| crystal | space group | system | functional | remark | result | experiment |
|---|---|---|---|---|---|---|
| MgTiN₂ | Pmmn | - | PBEsol | without LO-TO splitting | ω_max(Γ) 877 cm^-1 | - |
| HfPt₂S₂Se₄ | Cm | - | r²SCAN+D3(BJ) | - | E_f -0.84 eV/atom | - |
| TaTiSiC₃ | P3m1 | - | vdW-DF2 | - | average DOS within approximately ±0.2 eV of the Fermi level 0.394 states/eV per atom | - |
| ZrNiGe | P4/nmm | - | OFR2 | - | average DOS within approximately ±0.2 eV of the Fermi level 0.500 states/eV per atom | - |
| CaZr₂Co₂ | I4/mmm | - | HISS | - | average DOS within approximately ±0.2 eV of the Fermi level 0.555 states/eV per atom; elastic modulus C11 118.3 GPa; elastic modulus C12 130.1 GPa; elastic modulus C13 72.40 GPa; elastic modulus C33 130.2 GPa; elastic modulus C44 29.93 GPa | - |
| MgIn₂Se₃S | P1 | - | r²SCAN+D3(BJ) | - | hole conductivity effective mass (directional harmonic mean) 0.469 mₑ | - |
| eta-Mn3N2 | I4/mmm | -1.6% uniaxial strain along [001] | r²SCAN+rVV10 | - | net magnetization 0.00 μB/atom | - |
| CsAuF6 | R-3 | - | GAM | - | mean clamped-ion dielectric constant 2.536; directionally averaged long-wavelength refractive index 1.592; linear birefringence (e-ray index minus o-ray index) 0.008 | - |
| InGaS₂ | R3m | uniaxially strained by +1% along [0001] | rVV10 | without LO-TO splitting | ω_max(Γ) 317 cm^-1 | - |
| CdZn₃O₄ | R3m | under an applied pressure of 3 GPa | r²SCAN | - | volume 12.5 Å^3/atom | - |
| zinc-blende CdS | F-43m | uniaxially strained by +2% along [110] | LDA+SOC | - | calculated lowest direct bandgap 0.760 eV | unstrained CdS (β, zincblende, F-43m): band gap = 2.5 eV |
| ZrTi₂S₅Se | P3m1 | - | HSE06+D3(BJ) | - | calculated band-gap energy 0.20 eV | - |
| CoAgTe₄ | P2/m | under an applied pressure of 1 GPa | SevenNet-l3i5 (machine-learned potential) | without LO-TO splitting | ω_max(Γ) 231 cm^-1 | - |
| CsBrF2 | R-3m | -0.75% biaxial strain in the (0001) plane | r²SCAN | without LO-TO splitting | ω_max(Γ) 448 cm^-1 | - |
| SrAuBi | P6₃/mmc | - | SCAN | - | volume 29.3 Å^3/atom | volume = 28.80 Å³/atom (diffraction) |
| Ta₂O₅ | Cmmm | under +4.5% shear between [001] and [100] | PBEsol | - | mean clamped-ion dielectric constant 5.529; directionally averaged long-wavelength refractive index 2.351 | unstrained Ta2O5 (phase not stated): electronic permittivity = 4.8, refractive index = 2.24 (single crystal, at 514.5 nm) |
| MgIn₂SeS₃ | P1 | uniaxially strained by +3.6% along [100] | PBEsol | - | volume 25.8 Å^3/atom | - |
| rock-salt BaO | - | +1% (110) biaxial strain | rigid-ion Morse (force field) | - | volume 21.1 Å^3/atom | - |
| Hg4Cd3Se2Te5 | R3m | - | r²SCAN | - | E_f -0.38 eV/atom | - |
| MgVO₂ | C2/m | uniaxially strained by +2% along [100] | LC-ωPBE | - | calculated band-gap energy 8.49 eV | - |
| Y₂Mn₃FeAl₄C₂ | Fmmm | - | LDA | doubtful: it includes the strain energy of another functional's geometry | E_f -0.41 eV/atom | - |
| Ti3Pt3Ge2C | I-4m2 | - | WC | - | calculated lowest direct bandgap 0.706 eV | - |
| YAg₄Zn₂ | I4/mmm | - | GAM | - | volume 19.9 Å^3/atom | - |
| Ti₄C₂SSe | P-6m2 | - | r²SCAN | - | cell parameter a 3.233 Å; unit-cell edge length c 11.43 Å; density ρ 5.240 g/cm^3; mean distance to the closest neighbouring atom 2.265 Å | - |